{"formula": "ScZn2Al", "sg": "P4/mmm", "xc": "PET-OMat-S (machine-learned potential)", "average volume per atom [A^3/atom]": 17.0}
{"formula": "Cs3LaIn2S6", "sg": "Cm", "xc": "DFT (r2SCAN)", "average volume per atom [A^3/atom]": 28.9}
{"formula": "RbLiO2", "sg": "P63/mmc", "xc": "DFT (LDA)", "average volume per atom [A^3/atom]": 13.2}
{"formula": "MnCoNiAl", "sg": "F-43m", "xc": "HISS", "average volume per atom [A^3/atom]": 12.3}
{"formula": "SrO2 (strontium peroxide)", "sg": "C2/c", "xc": "DFT (r2SCAN)", "average volume per atom [A^3/atom]": 15.1, "experimental value": "SrO2 (I4/mmm): volume 13.76 Å³/atom (diffraction)"}
{"formula": "Pd8CuAu", "sg": "Cmmm", "xc": "PET-OMAD-S (machine-learned potential)", "average volume per atom [A^3/atom]": 14.5}
{"formula": "La4Al3GaO12", "sg": "P-1", "xc": "hybrid DFT (HSE06)", "average volume per atom [A^3/atom]": 11.1}
{"formula": "LaYSc2Au4Ga4", "sg": "C2/m", "xc": "vdW-DF2", "average volume per atom [A^3/atom]": 22.4}
{"formula": "RuRhPt4Al6", "sg": "I4/mmm", "xc": "BEEF-vdW", "average volume per atom [A^3/atom]": 14.5}
{"formula": "GaPS2Se2", "sg": "P1", "xc": "DFT-PBEsol", "average volume per atom [A^3/atom]": 23.7}
{"formula": "YZrPd2", "sg": "Amm2", "xc": "PET-MAD-S 1.6 (machine-learned potential)", "average volume per atom [A^3/atom]": 20.6}
{"formula": "Au4Cu3", "sg": "I4/mmm", "xc": "DFT-PBEsol", "average volume per atom [A^3/atom]": 14.6}
{"formula": "BeSe (beryllium selenide)", "sg": "P4/nmm", "case": "+1% [100] uniaxial strain", "xc": "rVV10", "average volume per atom [A^3/atom]": 19.0}
{"formula": "NiCo2SiGe", "sg": "P-6m2", "xc": "MS-B86bl", "average volume per atom [A^3/atom]": 12.0}
{"formula": "PdSbAs", "sg": "Pmn21", "case": "ε_biax = +1.6% in the (001) plane", "xc": "hybrid DFT (HSE06)", "average volume per atom [A^3/atom]": 21.4}
{"formula": "Cs2HgClBr3", "sg": "Immm", "case": "ε_biax = -1% in the (100) plane", "xc": "DFT (r2SCAN)", "average volume per atom [A^3/atom]": 38.4}
{"formula": "KGeP", "sg": "P3m1", "xc": "PET-OMat-S+D3(BJ) (machine-learned potential)", "average volume per atom [A^3/atom]": 24.8}
{"formula": "BaWSe4", "sg": "I41/amd", "xc": "DFT-PBEsol", "average volume per atom [A^3/atom]": 35.0}
{"formula": "TiMoIr3Co3", "sg": "P-4m2", "xc": "DFT-PBEsol", "average volume per atom [A^3/atom]": 12.7}
{"formula": "B4NAs3", "sg": "Amm2", "xc": "SevenNet-0 (machine-learned potential)", "average volume per atom [A^3/atom]": 12.2}
{"formula": "GaAl5N5Sb", "sg": "R3", "xc": "PET-OMAD-S (machine-learned potential)", "average volume per atom [A^3/atom]": 12.9}
{"formula": "CuC2N2O2", "sg": "P-1", "xc": "r2SCAN+D3(BJ)", "remark": "not the ground state", "average volume per atom [A^3/atom]": 12.4}
{"formula": "Ga5In3As8", "sg": "P3m1", "xc": "DFT-PBEsol", "average volume per atom [A^3/atom]": 24.7}
{"formula": "MnFeZn4", "sg": "P4/mmm", "case": "-0.8% uniaxial strain along [100]", "xc": "PET-OMat-S (machine-learned potential)", "average volume per atom [A^3/atom]": 13.6}